Simulation summary

WC gives Mo3Sb (Pm-3n) (remark: without LO-TO splitting) a highest optical phonon frequency at Γ of 249 cm⁻¹.

PET-OMat-S (machine-learned potential) gives Ti3Ge (I4/mmm) (remark: without LO-TO splitting) a highest optical phonon frequency at Γ of 290 cm⁻¹.

EAM (force field) gives NiTa (P4/nmm) (remark: without LO-TO splitting) a highest optical phonon frequency at Γ of 232 cm⁻¹.

PET-OMat-S (machine-learned potential) predicts that ZnAgRbS2 (C2/c) (remark: without LO-TO splitting) has a highest optical phonon frequency at Γ of 309 cm⁻¹.

DFT (PBEsol) gives Bi2CdCaK2 (P-4m2) (remark: without LO-TO splitting) a highest optical phonon frequency at Γ of 191 cm⁻¹.

PET-OMat-S (machine-learned potential) gives MgTi2O4 (Fd-3m) (+3% biaxial strain in the (110) plane) (remark: without LO-TO splitting) a highest optical phonon frequency at Γ of 594 cm⁻¹.

r2SCAN+rVV10 predicts that Sn3TeSe5 (R3) (+0.75% biaxial strain in the (0001) plane) (remark: without LO-TO splitting) has a highest optical phonon frequency at Γ of 237 cm⁻¹.

PET-OMAD-S (machine-learned potential) predicts that WTiC (Pmn21) (remark: without LO-TO splitting) has a highest optical phonon frequency at Γ of 699 cm⁻¹.

HSE06 hybrid DFT predicts that AlInHfY (P4mm) (remark: without LO-TO splitting) has a highest optical phonon frequency at Γ of 288 cm⁻¹.

r2SCAN+D3(BJ) gives ordered WS1.5Te0.5 (P3m1) (+1% uniaxial strain along [11-20]) (remark: without LO-TO splitting) a highest optical phonon frequency at Γ of 425 cm⁻¹.

As measured, NbS2 (3-layer polytype, R3m) at ambient pressure has a highest zone-centre phonon of 450 cm⁻¹ (Raman spectroscopy). BEEF-vdW gives NbS2 (R-3m) (at 1 GPa) (remark: without LO-TO splitting) a highest optical phonon frequency at Γ of 391 cm⁻¹.

BEEF-vdW gives SnPbZnMgS4 (P2/m) (remark: without LO-TO splitting) a highest optical phonon frequency at Γ of 254 cm⁻¹.

DFT (PBEsol) gives Mg3SSe2 (Immm) (at 5 GPa) (remark: without LO-TO splitting) a highest optical phonon frequency at Γ of 292 cm⁻¹.

r2SCAN meta-GGA predicts that RuPdNi2 (P4/mmm) (remark: doubtful: a missing or small moment may come from starting with too little spin, or none; without LO-TO splitting) has a highest optical phonon frequency at Γ of 249 cm⁻¹.

DFT (PBEsol) gives HgZn4Te5 (R3m) (+3% uniaxial strain along [1-100], other dimensions held) (remark: without LO-TO splitting) a highest optical phonon frequency at Γ of 189 cm⁻¹.

DFT (PBEsol) gives ScLiTe2 (R-3m) (remark: without LO-TO splitting) a highest optical phonon frequency at Γ of 267 cm⁻¹.

HSE06 hybrid DFT predicts that BiZn3Sr3As2H3 (R3) (at 10 GPa) (remark: without LO-TO splitting) has a highest optical phonon frequency at Γ of 1316 cm⁻¹.

DFT (PBEsol) predicts that ZrLiRbF6 (P312) (on the lattice of CsLiZrF6) (remark: without LO-TO splitting) has a highest optical phonon frequency at Γ of 559 cm⁻¹.

DFT (PBEsol) predicts that MgSc2In (P4/mmm) (remark: without LO-TO splitting) has a highest optical phonon frequency at Γ of 267 cm⁻¹.

DFT (PBEsol) predicts that Ag2CaSe2 (I4/mmm) (remark: without LO-TO splitting) has a highest optical phonon frequency at Γ of 173 cm⁻¹.

PET-MAD-S 1.6 (machine-learned potential) predicts that InAlS2 (C2/c) (remark: without LO-TO splitting) has a highest optical phonon frequency at Γ of 508 cm⁻¹.

MACE-MPA-0 (machine-learned potential) gives Sn2Ge3S2Se3 (R3m) (remark: without LO-TO splitting) a highest optical phonon frequency at Γ of 239 cm⁻¹.

PET-OMat-S+D3(BJ) (machine-learned potential) gives ZnCsP (P-6m2) (remark: without LO-TO splitting) a highest optical phonon frequency at Γ of 308 cm⁻¹.

r2SCAN meta-GGA gives BeNaAgSiSe4 (I-4) (-1.6% uniaxial strain along [110]) (remark: without LO-TO splitting) a highest optical phonon frequency at Γ of 490 cm⁻¹.